DFT results

formula & space group & method & cell volume per atom [A^3/atom] & experiment \\
\hline
ScSb5Se6Te3 & #8 & r²SCAN+D3(BJ) & 28 & - \\
Zn6Cd2SeTe7 & Pmm2 & r²SCAN & 29 & - \\
Zn6S2SeTe3 & #8 & PBEsol & 24 & - \\
PbO2 & #62 & PBEsol & 13 & PbO2 (P42/mnm): volume = 13.88 Å³/atom (diffraction) \\
InGa3Al2Te6 & #8 & r²SCAN+D3(BJ) & 32 & - \\
Ag2ZnBr4 & #111 & HSE06 & 32 & - \\
PdNi2Au3Sn6 & #164 & PBEsol & 20 & - \\
VNiGa & #194 & MACE-MPA-0 (machine-learned potential) & 13 & - \\
Ni3CuAl2 & #123 & r²SCAN+rVV10 & 11 & - \\
TaPt & #129 & r²SCAN+D3(BJ) & 16 & - \\
Sr2Pd4SnGe3 & #115 & r²SCAN & 21 & - \\
YCu4Ga2 & #139 & PBEsol & 14 & - \\
Cd5SSe4 & Cm & r²SCAN & 28 & - \\
K4CuAgSb2 & C2/m & LDA & 30 & - \\
Ba2In6Sn & P-3m1 & PET-OMat-S (machine-learned potential) & 31 & - \\
CsK4H5 & #12 & r²SCAN+SOC & 25 & - \\
CdTe & P42/mnm & PET-MAD-S 1.6 (machine-learned potential) & 37 & CdTe (F-43m): volume = 34.01 Å³/atom (diffraction) \\
SrCa2Zn2Ga7 & #166 & r²SCAN & 20 & - \\
FeRu3P4 & #5 & r²SCAN & 13 & - \\
Ba2CaBiO6 & #148 & PBEsol & 16 & - \\
Ba3Sr5S8 & Amm2 & r²SCAN & 30 & - \\
Co2NiPt2 & #38 & EAM (force field) & 12 & - \\
ScLiHfSe4 & Imma & HSE06 & 24 & - \\
NbW3C4 & #42 & r²SCAN & 11 & - \\